At the r2SCAN+D3(BJ) level, trigonal NbVI6 (niobium vanadium iodide) (P-31m) (-0.75% uniaxial strain along [11-20]) shows a magnetic moment of 0.25 μB/atom.

At the PBEsol level, Zr2Pt3Pd3 (Pmmm) shows a formation energy of -0.97 eV/atom.

According to rVV10, rhombohedral CB4Cl6O (R3m) (at 1.5 GPa) (remark: doubtful) has a hole mass (harmonic mean over directions) of 5.349 m_e.

At the PBEsol level, monoclinic NaLa2TlSe3S (C2/m) (C2/m order with 42% unlike pairs) shows a volume of 29.0 Å³/atom.

According to PET-OMat-S (machine-learned potential), tetragonal intermetallic CoRu2Ag (P4/mmm) (remark: without LO-TO splitting) has a highest zone-center phonon of 213 cm-1.

At the HSE06 level, Fe7InCN (P4/nmm) shows a calculated band gap of 0.00 eV.

According to PET-OMat-S (machine-learned potential), tetragonal Pd3Ni3GeSi5 (P4mm) has a bulk modulus of 152 GPa.

According to LDA, C16H24Br4CuN2 (C2) (on the lattice of C16H24Cl4CuN2) has a magnetic moment of 0.02 μB/atom.

According to PBEsol, Y5Ge3 (P63/mcm) has a formation energy of -0.89 eV/atom. In the lab, Y5Ge3 (P63/mcm) shows a formation enthalpy of -719 kJ/mol (give or take 0.052, at 298 K).

According to SG4, TiNi6Sb (P4/mmm) has a volume of 11.9 Å³/atom.

According to HSE06, hexagonal intermetallic Mn3Sn (P6_3/mmc) (at 4 GPa) has a magnetic moment of 2.60 μB/atom.

At the MGGAC level, Mg5HgS4Se2 (P3m1) (-4.5% biaxial strain in the (11-20) plane, other dimensions held) shows a hole mass (harmonic mean over directions) of 0.625 m_e and a median energy of the optical transitions of 7.910 eV.